Calculated properties

Crystal; Symmetry; System; Method; Remark; Result; measured
SrEu3Mg4Bi8; Amm2; -; HSEsol; doubtful: it includes the strain energy of another functional's geometry; energy of mixing from EuMgBi2 and SrMgBi2 in the I4/mmm structure -1.037 meV/atom; -
TiRuCoAl; F-43m; (110) surface, 10.4 Å film; PBEsol; -; work function 4.6 eV; -
RuNb₇Ta; Imm2, orthorhombic; -; PET-OMat-S (machine-learned potential); -; "shear modulus (Hill average) 39.19 GPa; Young's modulus (Hill average) 110.0 GPa; highest zone-centre vibration of the computed cell 216.6 cm⁻¹; energy of mixing from Ta8Ru and Nb8Ru in the I4/mmm structure 5.412 meV/atom; Poisson's ratio (Hill average) 0.403; longitudinal speed of sound in a polycrystal 4.987 km/s"; -
2H-Si; -; -; HSE06; -; volume 20 Å³ per atom; Si (Fd-3m): volume = 20.02 Å³/atom (300 K, diffraction)
zinc blende SiGe; -; substitutional Re on the Si site, 1/27 substitution; AM05; -; "calculated widest gap near the Fermi level 0.223 eV; calculated gap between filled and empty levels 0.000 eV"; Si0.5Ge0.5 (alloy, amorphous): optical gap = 1.45 eV (film, hydrogenated a-Si,Ge:H, about 50 at.% Ge, glow discharge, Tauc plot)
BiAgBaTe₃; P2₁/m, monoclinic; (010) slab, 6.8-Å-thick slab; HSE06; -; electron affinity 3.4 eV; -
Sn₂InPdBa; -; (100)-oriented film, ~10 Å thick, indexed on the ordered crystal's axes; r2SCAN; -; work function 3.6 eV; -
Li2Nb2Se3S; P3m1; -; MACE-MPA-0 (machine-learned potential); -; volume 18 Å³ per atom; -
CuGePSe; R3m, rhombohedral; (11-20) slab, 17.3-Å-thick slab; OFR2; doubtful: it includes the strain energy of another functional's geometry; surface energy 0.6 J/m²; -
MgAuAg3; Cmcm; (110) surface, 7.9 Å film; PBEsol; doubtful: the k-mesh, or the interpolation on it, may be too coarse; work function 4.2 eV; -
Ni₂Pt₄GeSi₂; Pm, monoclinic; substitutional In on the Si site (site 2 of 2), 1/8 substitution; HSE06; -; substitution energy 2.1 eV; -
WCs₂SBr₅; I4mm, tetragonal; substitutional P on the S site, 1/4 substitution; r2SCAN; doubtful: the average over energy may be far from the value at the Fermi level itself, and can even change the other way; density of states within about 0.4 eV of the Fermi level 0.307 states/eV per atom; -
SrGe₂P₂; R-3m, rhombohedral; ultrathin sheet, layer count 2; HISS; doubtful: this k-mesh is coarse for a metal; electron affinity 3.7 eV; -
LaIr3Ni2; P6/mmm; neutral La-on-Ni antisite, 36-atom cell; PBEsol; -; density of states within about 0.4 eV of the Fermi level 0.878 states/eV per atom; -
ZnAu₂Y₃; -; (110)-oriented film, ca. 13 Å thick, outermost gold exchanged for silver; r2SCAN; -; work function 3.5 eV; -
CuCrTi₃Te₈; R3m, rhombohedral; -; r2SCAN; -; "density of states within about 0.4 eV of the Fermi level 0.402 states/eV per atom; spin polarisation near the Fermi level 15.84 %; largest spin moment on one atom 3.222 μB; energy of mixing from Ti4CuTe8 and Cr4CuTe8 in the F-43m structure -11.78 meV/atom"; -
MgNaRbO₂; C2/c, monoclinic; -; PBEsol; -; volume 16 Å³ per atom; -
Sn2Si5C; Pm; As substituting for C, 1 in 4; HSE06; -; density of states within about 0.4 eV of the Fermi level 0.140 states/eV per atom; -
MnNi3; P63/mmc; Co substituting for Mn, 1 in 6; HSE03; doubtful: the cells may be in different spin or electronic states, so their differences needn't come from the stated change; "density of states within about 0.4 eV of the Fermi level 0.315 states/eV per atom; spin polarisation near the Fermi level -35.73 %; net spin moment of the cell 36.77 μB; largest spin moment on one atom 4.046 μB"; -
PtSSe; P-3m1, trigonal; -; LDA; -; density of states within about 0.4 eV of the Fermi level 0.190 states/eV per atom; -
Ga₆In₂Se₇S; P3m1, trigonal; neutral Ga antisite on the In site (site 1 of 2), calculated in a cell of 48 atoms; r2SCAN+D3(BJ); -; "mean outward shift of the defect site's first shell of neighbours -0.149 Å; largest shift of a host atom 0.177 Å"; -
Zn₂ZrMg; -; (110)-oriented film, ca. 9 Å thick, outermost magnesium exchanged for indium; PBEsol; -; work function 4.1 eV; -
NaAgO; Cmme; neutral Na vacancy, 24-atom cell, from the pure elements; HSE06; doubtful: it includes the strain energy of another functional's geometry; formation energy 3.1 eV; -
CoRuLaB₂; I-4m2, tetragonal; (100) slab, 9.4-Å-thick slab; r2SCAN+rVV10; -; surface energy 2.5 J/m²; -